First-principles data

| Crystal | Symmetry | Case | Theory | Remark | Result | experiment |
|---|---|---|---|---|---|---|
| GaSe | - | 2D sheet | rev-vdW-DF2 | - | electron band mass 0.15 m_e | - |
| Sb2O3 | Fdd2, orthorhombic | - | PBEsol | - | hole effective mass (harmonic mean over directions) 1.040 m_e | - |
| GaAlO3 | R-3c | - | HSE06@PBE | - | computed minimum vertical band gap 4.801 eV | GaAlO3 (alloy, R-3c): band gap = 6.45 eV (film, XPS energy-loss onset) |
| hexagonal InGaO3 | P63/mmc, hexagonal | - | PBE | - | mean atomic volume 12.1 Å³ per atom | volume = 11.42 Å³/atom (diffraction) |
| Ga3Sc2InN6 | P3m1, trigonal | - | PET-OMat-S+D3(BJ) (machine-learned potential) | - | minimum optical phonon frequency ω_min at the Γ point (imaginary modes negative) 67.44 cm-1 | - |
| Ni2Ag3Cu2Ga | Pmmm, orthorhombic | -2% biaxial strain parallel to (001) | PET-OMat-S (machine-learned potential) | - | mean atomic volume 13.9 Å³ per atom | - |
| NbW3S8 | Pmm2, orthorhombic | uniaxial [001] strain of +2.4% | PBE+D3(BJ) | - | density of electronic states g(E) within roughly 0.4 eV on either side of the Fermi level 0.226 states/eV per atom; strain energy E_s 6.679 meV atom⁻¹; σ_uniaxial (tensile > 0) 5.075 GPa | - |
| CsCl-type NaCl | - | - | HSE06@PBE | - | computed minimum vertical band gap 5.734 eV | NaCl (Fm-3m): band gap = 8.97 eV |
| cubic CaTiO3 | Pm-3m, cubic | - | GW (G0W0 from PBE) | - | computed minimum vertical band gap 3.845 eV | CaTiO3 (orthorhombic perovskite, Pnma): smallest direct gap = 3.5 eV (Gamma-Gamma, approximate) |
| Sr3ZrHfTiO9 | Amm2 | - | LDA | - | mean atomic volume 12.9 Å³ per atom | - |
| Re3Se5S | - | 2D sheet | PBE | - | magnetic moment 0.14 Bohr magnetons per atom | - |
| Zr3Mo2CrN6 | P3m1, trigonal | - | PBEsol | not the ground state | density of electronic states g(E) within roughly 0.4 eV on either side of the Fermi level 0.467 states/eV per atom; electron spin polarization in an energy window around E_F 8.22 %; maximum local spin moment 1.711 μ_B | - |
| CaSO4 | F-43m, cubic | uniaxial [001] strain of +0.5% | MACE-MPA-0+D3(BJ) (machine-learned potential) | - | mean atomic volume 25.4 Å³ per atom | unstrained CaSO4 (Cmcm): volume = 12.72 Å³/atom (diffraction) |
| rock-salt ScBi | - | - | RPBE | - | mean atomic volume 28.2 Å³ per atom | - |
| BaPbSn2O6 | P4/mmm, tetragonal | - | PBEsol | - | stiffness matrix element C33 290.1 GPa; stiffness matrix element C44 85.04 GPa; Poisson's ratio (Voigt–Reuss–Hill average) 0.259; longitudinal wave speed c_L in a polycrystal 5.825 km s⁻¹; transverse elastic wave velocity in the polycrystal 3.323 km s⁻¹; θ_D from the mean sound velocity 458.8 K | - |
| FeCo5Pt6 | Cmmm, orthorhombic | - | EAM (force field) | - | Voigt–Reuss–Hill shear modulus 64.71 GPa; VRH Young's modulus 177.6 GPa; Poisson's ratio (Voigt–Reuss–Hill average) 0.372; longitudinal wave speed c_L in a polycrystal 4.410 km s⁻¹; transverse elastic wave velocity in the polycrystal 1.989 km s⁻¹; θ_D from the mean sound velocity 285.0 K | - |
| Sn2SSe | R-3m, rhombohedral | - | PBE | - | mean atomic volume 26.4 Å³ per atom | - |
| alumotantite (AlTaO4) | - | uniaxial [010] strain of -1% | PBEsol | - | hole effective mass (harmonic mean over directions) 1.465 m_e; strain energy E_s 1.084 meV atom⁻¹; σ_uniaxial (tensile > 0) -3.256 GPa | - |
| K5Cl4I | P4/mmm | - | PBE | - | formation energy per atom -1.77 eV atom⁻¹ | - |
| Ag | - | - | PBE | doubtful | density of electronic states g(E) within roughly 0.2 eV on either side of the Fermi level 0.252 states/eV per atom | - |
| Ta3S5Te | - | 2D sheet, in-plane ε_xx = ε_yy = +1% | PBE | doubtful | WF 5.20 eV | - |
| TiMoRu2 | P4/mmm, tetragonal | - | PBEsol | - | mean atomic volume 14.3 Å³ per atom | - |
| ε-MoO3 | - | - | rVV10 | - | minimum optical phonon frequency ω_min at the Γ point (imaginary modes negative) 92.02 cm-1 | - |
| MgBi2HfO6 | R3, rhombohedral | - | AM05 | - | mean atomic volume 13.5 Å³ per atom | - |